First-principles data

At the PBEsol level, anatase-type zirconium oxide (+3% biaxial strain in the (001) plane) shows a strain component in the direction normal to (001) of -3.534 %.
At the PBEsol level, Fe2SeTe (space group P-6m2) (+3% uniaxial strain along [1-100], other dimensions held) shows an average nearest-neighbour interatomic distance of 2.466 Å, a d$_{min}$(Te–first shell) of 2.608 Å and a longest center-to-vertex distance in the Te coordination polyhedron of 2.625 Å.
According to rigid-ion Morse (force field), hexagonal germanium oxide has a cell volume per atom of 17 Å^3/atom. When it is measured, the volume is 13.53 Å³/atom (diffraction).
At the PBE+U level, tetragonal Au$_{2}$Gd$_{2}$Sn (space group P4/mbm) shows an a-axis length of 8.046 Å and a c-axis length of 3.799 Å.